Computed values

crystal; symmetry; system; lab value; functional; remark; result
Ca4H6BrCl; #12; under uniaxial strain of -3% in the [010] direction; -; HSE06 hybrid DFT; -; volume 14.5 Å³ per atom
FeNi6Zn; #123; -; -; WC; -; net magnetization 0.68 Bohr magnetons per atom
Mg2LaTaO6; #12; -; -; MACE-MPA-0 (machine-learned potential); -; K0 126 GPa
C24H18N6; #2; -; -; TASK; -; computed bandgap energy 0.27 eV
Hf2PtNiSi4; Pm; +1.5% biaxial strain in the (001) plane, other dimensions held; -; PET-OMat-S (machine-learned potential); -; "energy relative to the unstrained structure 7.267 meV per atom; average in-plane stress (tensile positive) 4.866 GPa"
ordered Mg0.5Cd0.5S0.875Se0.125; #156; with the lattice vectors of Mg4Zn4S7Se; -; DFT (PBEsol); -; computed bandgap energy 1.97 eV
C2H8ClNOGe; #2; at a pressure of 3 GPa; -; r2SCAN+D3(BJ); -; computed direct gap Eg,dir 4.712 eV
BaSn2O3; #15; -; -; DFT (PBEsol); -; direction-averaged hole mass mh (harmonic mean) 0.723 m_e
NbTi6Mo; #123; -; -; SevenNet-l3i5 (machine-learned potential); -; "single-crystal elastic constant C44 6.99 GPa; Poisson's ratio (Voigt–Reuss–Hill average) 0.456; longitudinal wave velocity of the polycrystalline aggregate 5.117 km s⁻¹; transverse sound velocity vt of the polycrystalline aggregate 1.459 km s⁻¹; Debye temperature from elastic constants 193.4 K"
TiAg; #221; with the lattice vectors of TiRu; -; DFT (PBEsol); doubtful; net magnetization 0.36 Bohr magnetons per atom
ordered Rb1.5KLi0.5As; #166; -; -; r2SCAN meta-GGA; -; "G_VRH 7.40 GPa; VRH Young's modulus 19.10 GPa; single-crystal elastic constant C11 31.89 GPa; single-crystal elastic constant C12 11.58 GPa; single-crystal elastic constant C13 3.21 GPa"
SnS; Pm-3m; -; -; DFT-LDA; -; "N(E) within ~0.2 eV of EF 0.510 states/eV per atom; Fermi velocity averaged over the Fermi surface 6.938 10⁵ m/s"
CoReS4; #65; -; -; RPA@r2SCAN; -; E_form -0.28 eV atom⁻¹
Sr3V2O8; C2; -; Sr3V2O8 (R-3m): volume = 14.10 Å³/atom (diffraction); DFT (PBEsol); -; volume 13.9 Å³ per atom
Mo2P; #140; -; -; PET-OMAD-S (machine-learned potential); -; wavenumber of the lowest-lying optical phonon at the Brillouin zone centre (negative if imaginary) 144.3 cm-1
V6C3O; #146; -; -; vdW-DF-C09; doubtful: it includes the strain energy of another functional's geometry; E_form -0.89 eV atom⁻¹
TiZr3Se6Te2; P3m1; at 4.5 GPa; -; TASK; -; N(E) within ~0.4 eV of EF 0.220 states/eV per atom
MgZrTe2; #194; -; -; DFT-LDA; -; computed bandgap energy 0.24 eV
Mg2Pb3Se3S2; #44; -; -; DFT-LDA; -; computed bandgap energy 0.74 eV
Co2B; #140; under uniaxial strain of -1% in the [110] direction; -; PET-OMat-S (machine-learned potential); -; "energy relative to the unstrained structure 0.930 meV per atom; applied uniaxial stress (σ > 0 for tension) -3.372 GPa"
Ta2V3W; #166; -; -; DFT (PBEsol); -; E_form -0.14 eV atom⁻¹
Hf6CuGa2; P-62m; at 8 GPa; -; rMS-RPBEl; -; N(E) within ~0.2 eV of EF 0.909 states/eV per atom
Hg3Ga3Se4Te2; -; nanosheet; -; PBEsol+D3(BJ); doubtful; WF 4.98 eV
Mo3InO9; #183; under uniaxial strain of +3.6% in the [0001] direction; -; PET-OMat-S (machine-learned potential); -; volume 15.3 Å³ per atom